DFT results

[r2SCAN meta-GGA] A15 vanadium-gallium: lowest optical phonon at the zone centre (negative if imaginary) = 98.94 cm⁻¹
[r2SCAN+D3(BJ)] KClF₆ (space group R3̄, #148), uniaxial strain ε = +0.75% along [112̄0]: static dielectric constant = 11
[DFT (PBEsol)] ordered Cd₀.₇₅Zn₀.₂₅S₀.₇₅Te₀.₂₅ (space group Pm, #6) (remark: doubtful): mean electronic relative permittivity = 6.939, long-wavelength refractive index (mean over directions) = 2.634
[HSE06 hybrid DFT] Zn₂CdBe₂S₅ (space group R3m, #160), at 8 gigapascals: calculated band gap = 3.2 eV
[TASK] MgSbS₂Br (space group C2/m, #12): hole mass (harmonic mean over directions) = 2.103 m_e
[DFT (PBEsol)] barium triselenide (space group P4̄2₁m, #113), at 0.5 gigapascals: lowest optical phonon at the zone centre (negative if imaginary) = 60.35 cm⁻¹, mean lattice thermal conductivity at 300 K = 1.278 W/(m K), lattice thermal conductivity across the c axis at 300 K = 1.268 W/(m K), lattice thermal conductivity along the c axis at 300 K = 1.299 W/(m K), mean lattice thermal conductivity at 300 K with a single isotope of each element = 1.287 W/(m K); vs lab value: BaSe3 (P-421m) at ambient pressure: thermal conductivity = 1.07 W/(m K) (polycrystal, 295 K, total thermal conductivity of a semiconductor)
[B1WC] Gd3RbNa2S6 (space group C2/m): largest spin moment on one atom = 6.846 μB
[HISS] Sn₂Pb₃S₄Se (space group R3m, #160): calculated band gap = 0.5 eV